Calculated properties

Q: What does vdW-DF2 give for the CoPdNi (11-20) surface (P3m1) (d_slab = 5.2 Å)?
A: The calculated band gap is 0.0 eV.

Q: What does DFT-PBE give for the (100) surface of TaNbO5 (Pmn21) (5.8 Å film)?
A: The ionization potential is 6.2 eV.

Q: What does r2SCAN+rVV10 give for a chlorine dopant on a sulfur site (Cl(S)) (next to 3 W) in WMoS4 (P-6m2) (1/16 substitution) (remark: doubtful)?
A: The net spin moment of the cell is 0.164 μB and the largest spin moment on one atom is 0.042 μB.

In experiments on bulk ScN (rock-salt, Fm-3m), the smallest direct gap is 2.1 eV.
Q: What does PBE+rVV10L give for the rock-salt scandium mononitride (110) surface (d_slab = 9.5 Å)?
A: The calculated smallest direct gap is 0.755 eV.

Measurements on Ni2MnGa (martensite) find a saturation moment per atom of 1 μB (approximate, read from composition map).
Task: estimate the DFT-PBE result for Ni2MnGa (I4/mmm).
Answer: magnetic moment 1.0 μB/atom

Task: estimate the DFT-PBEsol result for a neutral Al-on-In antisite in InAl3O6 (R3) (40-atom cell).
Answer: calculated widest gap near the Fermi level 3.874 eV and calculated gap between filled and empty levels 3.874 eV

Q: What does DFT-PBEsol give for the rutile-type silicon dioxide (101) surface (d_slab = 11.3 Å)?
A: The mean distance to the nearest neighbour is 1.715 Å, the distance between the film's outermost nuclei is 10.75 Å and the shortest distance between two atoms is 1.645 Å.

Q: What does DFT-r2SCAN give for a neutral silicon antisite on the tungsten site (Si(W)) in VWGe2Si2 (Amm2) (36-atom supercell)?
A: The mean outward shift of the defect site's first shell of neighbours is 0.041 Å and the largest shift of a host atom is 0.057 Å.

Task: estimate the DFT-PBE result for the (10-10) surface of hcp La (P63/mmc) (12.7 Å film) (remark: doubtful: it includes the strain energy of another functional's geometry).
Answer: surface energy 0.7 J/m2

Task: estimate the DFT (LDA) result for the wurtzite boron phosphide (10-10) surface (P63mc) (d_slab = 11.1 Å).
Answer: ionization potential 5.2 eV

When Si (Fd-3m) is measured, the volume is 20.02 Å³/atom (diffraction).
Q: What does rSCAN give for diamond cubic Si (Fd-3m)?
A: The volume is 20 Å³/atom.

Task: estimate the HSE06@PBE result for the Zn5S3Te2 (100) surface (C2) (d_slab = 17.8 Å).
Answer: calculated smallest direct gap 2.039 eV

Experimentally, undoped AlN (zinc blende, F-43m) has a band gap of 5.34 eV (indirect).
Q: What does PBEsol0 give for a carbon dopant on a nitrogen site (C(N)) in zinc-blende aluminum nitride (1/27 substitution)?
A: The calculated widest gap near the Fermi level is 3.362 eV, the calculated gap between filled and empty levels is 0.000 eV, the net spin moment of the cell is 1 μB and the largest spin moment on one atom is 0.386 μB.

Task: estimate the PW91 result for rutile WO2 (P42/mnm).
Answer: density of states within about 0.2 eV of the Fermi level 0.262 states/eV per atom

Task: estimate the optB88-vdW result for the Ga4AlP2As3 (11-20) surface (R3m) (d_slab = 7.9 Å) (remark: doubtful: it includes the strain energy of another functional's geometry).
Answer: surface energy 0.8 J/m2

Task: estimate the DFT-PBEsol result for Co3V2Si4 (P-3m1).
Answer: lattice constant a 3.741 Å and lattice constant c 9.600 Å

Q: What does DFT-PBE give for wurtzite tin carbide (P63mc)?
A: The lattice constant a is 3.591 Å, the lattice constant c is 5.880 Å, the density is 6.610 g/cm³, the mean distance to the nearest neighbour is 2.199 Å and the mean distance from Sn to its 4 nearest neighbours is 2.201 Å.

Experiment gives NiTe (P63/mmc) a = 3.98, c = 5.38 Å (NiAs type, X-ray diffraction) and a density of 8.08 g/cm³ (NiAs type, powder, pycnometry).
Q: What does DFT-PBEsol give for NiAs-type NiTe (P63/mmc)?
A: The lattice constant a is 3.963 Å, the lattice constant c is 5.175 Å, the density is 8.789 g/cm³, the mean distance to the nearest neighbour is 2.608 Å and the shortest distance between two atoms is 2.588 Å.

Task: estimate the DFT-PBE result for a niobium dopant on a tantalum site (Nb(Ta)) in TaV4Cr (F-43m) (1/4 substitution).
Answer: lattice constant a 6.992 Å, mean distance from the doped site to its 16 nearest neighbours 2.935 Å and change in volume per atom 0.114 %

Q: What does DFT (LDA) give for TiSn3O8 (Cmmm)?
A: The calculated widest gap near the Fermi level is 1.739 eV and the calculated gap between filled and empty levels is 1.739 eV.

Q: What does DFT-PBE give for the (11-20) surface of WMoN2 (P3m1) (4.4 Å film) (remark: doubtful: it includes the strain energy of another functional's geometry)?
A: The surface energy is 1.3 J/m2.

Task: estimate the DFT-PBE result for CoNiSi2 (Pmn21).
Answer: calculated band gap 0.0 eV

Q: What does DFT-PBEsol give for CoPdGeSi (P21)?
A: The calculated band gap is 0.0 eV.

Q: What does PW91 give for the titanium(II) sulfide (11-20) surface (P-6m2) (d_slab = 9.6 Å) (remark: doubtful: it includes the strain energy of another functional's geometry)?
A: The surface energy is 1.7 J/m2.